Computed values

When L12 AlCu3 (at 3 GPa) is calculated with PBEsol, the softest optical mode frequency at q = 0 (negative if unstable) is 171.9 cm^-1.
We ran SG4 on In3GaP2Sb2 (space group R3m) (+3.6% biaxial strain in the (0001) plane) and found that its volume is 29.6 A^3/atom.
When Na2ThP2 (space group P-3m1) (+1.5% uniaxial strain along [0001]) is calculated with RS-DDH, the calculated Eg (direct) is 2.333 eV.
When Hg5Se4Te (space group R3m) (-1.2% uniaxial strain along [0001]) is calculated with r2SCAN, the unit-cell parameter a is 4.445 Å, the lattice parameter c is 53.60 Å, the theoretical density is 7.858 g cm⁻³, the mean distance to the closest neighbouring atom is 2.685 Å, the shortest Se nearest-neighbour distance is 2.652 Å and the distance from Se to its farthest first-shell neighbor is 2.697 Å.
When CaP2PdRh (space group I-4m2) is calculated with PET-OMat-S (machine-learned potential), the incompressibility is 123 GPa.
We ran r2SCAN+D3(BJ) on Al2SSe3Zn (space group Cm) and found that its electron band mass is 0.23 m_e.
When ordered Hf0.5Zr0.25Ti0.25N (space group P-6m2) is calculated with r2SCAN, the near-Fermi-level density of states (DOS, window half-width ≈ 0.2 eV) is 0.269 states/eV per atom.
When Ca4Po3Te (space group Pm-3m) is calculated with PBEsol, the volume is 33.0 A^3/atom.
We ran r2SCAN on Ag3PdTa2 (space group Pm) and found that its polycrystalline transverse sound velocity is 2.109 km s⁻¹ and its θD^el is 276.1 K.
We ran r2SCAN on Al2S3SeZn (space group Cm) and found that its average nearest-neighbor distance at the 4-coordinate Al site is 2.305 Å.
When YInSe3 (space group P21/m) is calculated with PBEsol, the volume is 29.4 A^3/atom.
We ran PET-OMAD-S (machine-learned potential) on ordered Ga0.75Al0.25P0.5As0.5 (space group Fmm2) (+3.6% shear deformation between [010] and [001]) and found that its strain energy Es is 4.656 meV atom⁻¹ and its shearing stress is 1.918 GPa.
We ran r2SCAN on CoFeSiTi (space group I-4m2) and found that its calculated bandgap is 0.00 eV.
We ran PET-OMat-S (machine-learned potential) on CaIrLa2 (space group R-3m) and found that its E_form is -0.44 eV/atom.
We ran PET-MAD-S 1.6+D3(BJ) (machine-learned potential) on Ga6N5P (space group P31m) and found that its E_form is -0.58 eV/atom.
When CHf4N3 (space group Cmmm) (fixed Ti4CN3 cell) is calculated with r2SCAN, the electrical resistivity at 300 K is 6.8 μΩ-cm.
When ZnC4H4SeS3 (space group P1) is calculated with r2SCAN, the static dielectric constant is 4.6.
When α-nitrogen (N) is calculated with LDA, the calculated Eg (direct) is 6.848 eV. When N2 (Pa-3) is measured, the optical gap is 8.5 eV (film, 6 K, VUV absorption).
When Ta3Mo5 (space group P4mm) is calculated with LAK, the near-Fermi-level density of states (DOS, window half-width ≈ 0.2 eV) is 0.506 states/eV per atom.
We ran HSE06 on ordered GdCuGe0.5Sn0.5 (space group P-6m2) and found that its incompressibility is 81 GPa.
We ran GFN1-xTB (tight binding) on zinc blende aluminium phosphide (space group F-43m) (under biaxial strain of -0.8% in the (111) plane) and found that its strain energy Es is 1.278 meV atom⁻¹ and its direction-averaged in-plane stress σip (positive for tension) is -1.250 GPa.
When FeNiPt2 (space group P4/mmm) (uniaxial strain ε = -0.75% along [001]) is calculated with EAM (force field), the volume is 12.7 A^3/atom.
We ran HSE06 on zinc-blende MgSe (space group F-43m) (at 1.5 GPa) and found that its calculated Eg (direct) is 3.790 eV. As measured, MgSe (zinc blende, F-43m) at ambient pressure has a band gap of 4.05 eV (300 K).
We ran HISS on AuCuSn (space group I4mm) and found that its volume is 17.9 A^3/atom.